First-principles data

crystal & symmetry & theory & remark & static dielectric constant & experiment \\
\hline
Ba$_{3}$V$_{4}$O$_{13}$ & #15 & LDA & - & 9.9 & static permittivity = 9.6 (polycrystal, microwave dielectric measurement) \\
rock-salt BaO & Fm-3m & r2SCAN+D4 & - & 57.1 & static permittivity = 34 (298 K) \\
CsCl-type TlCl & - & HSE06+D3 & D3 may have made this false & 45.4 & static permittivity = 31.9 (dielectric measurement at 2 MHz) \\
SrGa$_{2}$S$_{4}$ & #70 & RPBE & - & 10.3 & static permittivity = 14 (orthorhombic) \\
SmNbO$_{4}$ & #15 & r2SCAN+D3 & - & 19.7 & static permittivity = 18.8 (ceramic, microwave frequency (GHz)) \\
NdPO4 & P21/c & r2SCAN+D4 & - & 10.6 & static permittivity = 10.3 (ceramic, microwave frequency) \\
yttrium iron garnet (Y$_{3}$Fe$_{5}$O$_{12}$) & - & r2SCAN+rVV10, with HSE06's ε∞ & - & 16.8 & static permittivity = 16.2 (garnet, ceramic, at X-band) \\
α′-NaV$_{2}$O$_{5}$ & - & r2SCAN, with PBEsol+U's ε∞ & - & 13.2 & static permittivity = 10.2 (single crystal, along a, far-infrared interference fringes at 1.2 THz) \\
KTP-type KTiO(AsO$_{4}$) & - & PBE0 & - & 15.7 & static permittivity = 18 \\
MgAl$_{2}$O$_{4}$ spinel & #227 & PBE & - & 8.7 & static permittivity = 8.2 (spinel, ceramic, at 1 kHz) \\
orthorhombic GeS & Pnma & r2SCAN0 & - & 13.0 & static permittivity = 25.1 (along c) \\
Ca$_{2}$ZnSi$_{2}$O$_{7}$ & #113 & PBEsol & - & 12.1 & static permittivity = 11 (polycrystal, microwave measurement) \\
LiMgPO$_{4}$ & #62 & r2SCAN+rVV10 & - & 6.9 & static permittivity = 6.4 (ceramic, sintered at 950 °C) \\
Ba3NiTa2O9 & P-3m1 & PBE0 & - & 26.4 & static permittivity = 23 (perovskite, ceramic, microwave frequency) \\
SrGa$_{2}$O$_{4}$ & #14 & revPBE+D3 & - & 10.6 & static permittivity = 9.2 (ceramic, microwave frequency, sintered at 1275 C) \\
wolframite-type MnMoO$_{4}$ & #13 & revPBE & - & 24.3 & MnMoO4 (C2/m): static permittivity = 9.32 (polycrystal, 97% dense, microwave dielectric measurement) \\
6H-perovskite Ba$_{3}$ZnSb$_{2}$O$_{9}$ & - & r²SCAN & - & 19.8 & static permittivity = 13 (ceramic, at 7.7 GHz) \\
ilmenite-type NiTiO$_{3}$ & - & PBE+D3 & D3 may have made this false & 25.4 & static permittivity = 18 (ceramic) \\
chalcopyrite ZnSiAs$_{2}$ & - & PBEsol & - & 14.5 & - \\
CaTe$_{2}$O$_{5}$ & #14 & revPBE+D3 & - & 14.0 & CaTe2O5 (phase not stated): static permittivity = 19.3 (ceramic, at 10 GHz) \\
distorted inverse spinel LiCuVO$_{4}$ & - & revPBE+D3 & - & 14.1 & static permittivity = 7.4 (single crystal, along a, 2 K, linear background of quasi-static polarisation loops) \\
α-SnS & #62 & PBE+D3 & - & 42.3 & static permittivity = 32 (orthorhombic, distorted NaCl) \\
cadmoselite (CdSe) & - & BLYP & - & 13.3 & static permittivity = 10 (hexagonal) \\
B1 CaSe & - & HSEsol & - & 10.7 & static permittivity = 7.8 \\
wurtzite ZnS & #186 & LDA & - & 8.6 & ZnS (F-43m): static permittivity = 8.9 (300 K, oscillator fit to infrared reflectivity) \\
TbMnO$_{3}$ & #62 & revPBE & - & 23.7 & static permittivity = 18.33 (single crystal, along b, 5 K, infrared reflectivity) \\
ZB InP & - & r2SCAN+D3 & - & 12.5 & static permittivity = 12.35 (cubic, constant stress) \\
CaTa$_{2}$O$_{6}$ & #62 & PBE & - & 47.9 & CaTa2O6 (phase not stated): static permittivity = 21.2 (ceramic, microwave frequency) \\
ErFeO3 & Pnma & B3LYP & - & 31.2 & - \\
CdCl2-type CoCl$_{2}$ & #166 & HSEsol & - & 5.0 & - \\
rock-salt KCl & #225 & B3LYP & - & 5.3 & static permittivity = 4.86 (NaCl structure, 300 K, 500 Hz to 20 MHz) \\
rhombohedral NdAlO$_{3}$ & - & revPBE+D3 & - & 24.0 & static permittivity = 22.3 (ceramic, at 10 GHz) \\